Simulation summary

With DFT (PBEsol), we obtain for TaMo2W3Al2 in C2 (-0.5% biaxial strain in the (001) plane) an average volume per atom of 15 A^3/atom.
With SevenNet-0 (machine-learned potential), we obtain for tetragonal As2BaMnO2PbZn2 in #107 an average volume per atom of 19 A^3/atom.
Calculations on KTlBa2Br6 in R3 with PET-OMAD-S (machine-learned potential) yield an average volume per atom of 41 A^3/atom.
Calculations on Hf3ZrRu4 in C2/m with DFT (r2SCAN) yield an average volume per atom of 17 A^3/atom.
Calculations on triclinic C10H5Cl2NO2 in #2 (pressurized to 2 GPa) with HSE06+D3 yield an average volume per atom of 10 A^3/atom. Experimentally, C10H5Cl2NO2 (P-1) at ambient pressure has a volume of 11.82 Å³/atom (173 K, diffraction).
Calculations on trigonal PtS2Se2Ti in #164 (biaxial ε∥ = -1.5%, (11-20) plane) with optB88-vdW yield an average volume per atom of 21 A^3/atom.
Calculations on Nb2Mn3Pt in P63/mmc with hybrid DFT (HSE06) yield an average volume per atom of 14 A^3/atom.
Calculations on Hf2OBr5 in I4/mmm with DFT (PBEsol) yield an average volume per atom of 31 A^3/atom.
With PET-MAD-S 1.6 (machine-learned potential), we obtain for H-type La2Si2O7 in P-1 (-0.75% uniaxial strain along [010]) an average volume per atom of 13 A^3/atom. In experiments on unstrained La2Si2O7 (P-1), the volume is 13.17 Å³/atom (diffraction).
With DFT (PBEsol), we obtain for monoclinic FH11La4 in #8 an average volume per atom of 12 A^3/atom.
Calculations on triclinic As4MgO8 in #2 with MACE-MPA-0 (machine-learned potential) (remark: doubtful: a label or description may not fit the structure that was computed) yield an average volume per atom of 15 A^3/atom.
Calculations on tetragonal Ba2CoCuN in #123 with PET-OMat-S (machine-learned potential) yield an average volume per atom of 23 A^3/atom.